With PBE, we obtain for h-boron nitride in P6_3/mmc, hexagonal a calculated E_gap of 3.47 eV. In experiments on it, the band gap is 5.9 eV (h-BN, approximate). With PBE+D3(BJ), we obtain for CsAgO in I4/mmm a mean atomic volume of 26.8 Å³ per atom. As measured, it has a volume of 26.96 Å³/atom (diffraction). Calculations on ordered Si0.375Ge0.625 in Pmm2, orthorhombic (+0.75% biaxial strain in the (100) plane) with PET-OMat-S (machine-learned potential) (remark: without LO-TO splitting) yield a highest Γ-point phonon frequency of 439 cm⁻¹. With r²SCAN, we obtain for SnSiGeO6 in P1, triclinic (-3% biaxial strain in the (001) plane) an effective mass of electrons of 0.46 m₀. With vdW-DF-C09, we obtain for HfNF in F-43m, cubic (remark: doubtful) a reciprocal of the direction-averaged inverse hole effective mass of 1.305 m₀. With PBEsol, we obtain for LaYTi2O6 in P4/mmm, tetragonal (remark: doubtful: it includes the strain energy of another functional's geometry) an E_f of -3.20 eV per atom. With LDA, we obtain for RbAgF3 in Pm-3m, cubic (started as Pm-3m) an isotropic Poisson ratio (VRH) of 0.377, a polycrystalline longitudinal sound velocity of 4.543 km s⁻¹, a vt (polycrystal) of 2.019 km s⁻¹ and a Debye temperature (elastic) of 272.5 K. With PBEsol, we obtain for NbMoNi4Al2 in P4/mmm, tetragonal (+4.5% shear strain between [001] and [100]) a calculated E_gap of 0.00 eV. Calculations on GeSiCSn in P3m1, trigonal with LDA yield an electronic DOS in a window of about ±0.2 eV centered on the Fermi energy of 0.215 states/eV per atom. With PBE+D3(BJ), we obtain for ordered W0.5Mo0.5SeTe in P3m1, trigonal (+0.75% biaxial strain in the (0001) plane) (remark: without LO-TO splitting) a highest Γ-point phonon frequency of 318 cm⁻¹. With PBEsol, we obtain for ordered Ta0.25Nb0.75N in P-6m2, hexagonal (+0.75% uniaxial strain along [0001]) (remark: doubtful) an electronic DOS in a window of about ±0.2 eV centered on the Fermi energy of 0.086 states/eV per atom. Calculations on ZnHfSb2 in R3m, rhombohedral with PBEsol yield a mean atomic volume of 30.8 Å³ per atom.